First-principles data

Calculations on orthorhombic SiSe2 (biaxially strained by +3% in the (100) plane) with HSE06@PBE yield a theoretical smallest direct gap of 3.041 eV.
With SevenNet-l3i5 (machine-learned potential), we obtain for Heusler AuCuZn2 (-2% axial strain in the [111] direction) a volume of 15 Å³/atom. When unstrained AuCuZn2 (Fm-3m) is measured, the volume is 14.26 Å³/atom (diffraction).
Calculations on Al2Te3 (space group R3) with PET-OMAD-S (machine-learned potential) yield a volume of 31 Å³/atom.
With r2SCAN, we obtain for B2 LuAu (+3% biaxial strain in (001), no Poisson relaxation) a density of states within about 0.2 eV of the Fermi level of 0.484 states/eV per atom, a mean Fermi velocity of 7.541 10⁵ m/s and a mean in-plane stress, positive in tension of 5.753 GPa.
Calculations on WSTe (space group R3m) with PBE+D3(BJ) yield a formation energy of -0.3 eV/atom.
With PBE, we obtain for SnGeSiSe6 (space group Cc) a formation energy of -0.3 eV/atom.
Calculations on V2Bi2Al2O9 (space group Pbam) with PBE+U yield a lattice constant a of 8.060 Å, a lattice constant b of 8.448 Å and a lattice constant c of 5.970 Å.
Calculations on SrCu2O3 (space group Cmmm) (at 4.5 GPa) with r2SCAN yield a density of states within about 0.2 eV of the Fermi level of 0.300 states/eV per atom.